First-principles data

| crystal | space group | system | theory | remark | result | experiment |
|---|---|---|---|---|---|---|
| Pu2Sn | P63/mmc | (11-20) surface | DFT-r2SCAN | - | vacuum work function 3.25 eV | - |
| NbSi15B8P8 | C2 | (22-3) surface | DFT-r2SCAN | may be polar | E_surf 1.52 J/m2 | - |
| zinc-blende GeSi | - | - | DFT-r2SCAN | - | cell volume per atom 21.3 Å³/atom | - |
| Ca3Al3SbSi2O14 | No. 150 | interstitial H atom | derived from the study of a defect (r²SCAN, against HSE06's band edges), and from the study of self-trapping (r²SCAN, with the carrier's self-interaction removed) | - | hole-to-proton replacement energy -1.29 eV | - |
| CaPdPb | No. 189 | - | DFT-r2SCAN | - | heat of formation -0.69 eV/atom | - |
| Hf2CBi | P63/mmc | - | DFT-r2SCAN | - | magnetic moment 0.00 μ_B/atom | - |
| Ag2GaBSe4 | No. 82 | - | a fit to the RPA's screening (on r²SCAN's bands) | - | inverse screening length 1.25 Å⁻¹ | - |
| Na2CN2 | C2/m | - | r²SCAN+rVV10 | - | magnetic moment 0.00 μ_B/atom | - |
| alpha-BaCaAlF7 | - | - | r²SCAN+rVV10 | - | cell volume per atom 13.2 Å³/atom | volume 13.59 Å³/atom (293 K, diffraction) |
| (20-21) ScOsGe surface | No. 189 | - | DFT-r2SCAN | - | E_surf 2.02 J/m2 | - |
| BaAl2Te4 | No. 125 | - | derived from HSE06, and from the study of doping limits (r²SCAN+rVV10, against HSE06's band edges) | - | energy span from the hole-doping limit to the electron-doping limit 2.29 eV | - |
| α-Ga4GeO8 | No. 12 | Ni atom occupying a Ge lattice site | r²SCAN, against HSE06's band edges | - | defect donor level below the conduction band edge 3.45 eV; acceptor level position above Ev 2.18 eV; depth of the defect's deepest level from the nearer band edge 2.07 eV | - |
| Ag2Zn2Mo3O12 | P1 | - | r²SCAN+U | - | bulk modulus K 75 GPa | - |
| Zr3Cu2Zn | No. 227 | - | DFT-r2SCAN | - | cell volume per atom 17.4 Å³/atom | - |
| (119) TcFe8 surface | No. 69 | - | DFT-r2SCAN | - | vacuum work function 4.87 eV | - |
| PrCu4Al8 | I4/mmm | - | DFT-r2SCAN | - | cell volume per atom 15.3 Å³/atom | - |
| (210) MgZnSn surface | No. 216 | - | DFT-r2SCAN | - | E_surf 0.80 J/m2 | - |
| (20-1) Cs10As2S8BrCl3 surface | No. 8 | - | DFT-r2SCAN | - | E_surf 0.15 J/m2 | - |
| MgPd16Si15 | No. 8 | - | DFT-r2SCAN | - | magnetic moment 0.00 μ_B/atom | - |
| (0001) Zr3C2Bi surface | No. 194 | - | DFT-r2SCAN | - | E_surf 0.94 J/m2 | - |
| LuAlSi | Cmcm | - | DFT-r2SCAN | - | volumetric mass density 6.92 g/cm3; E_hull (compound itself excluded from the hull) -8 meV per atom; cohesive energy per atom 4.81 eV/atom; electronic density of states at the Fermi level N(EF) 0.26 per eV per atom | - |
| alpha-As4S4 | - | P atom occupying a S lattice site | the study of a defect (r²SCAN+rVV10, against HSE06's band edges) | - | mid-gap defect formation energy in the most favourable chemical-potential limit 1.33 eV | - |
| MgTi5N6 | No. 12 | dilute O solute | DFT-r2SCAN | - | solution energy of O on the N site -4.64 eV; solution energy of O on the N site at saturation 1.30 eV; relaxation volume of O on the N site 0.7 Å^3 | - |
| (111) TiMnGa2 surface | No. 123 | - | RPBE | - | RPBE ΔE_ads(*C) 2.74 eV | - |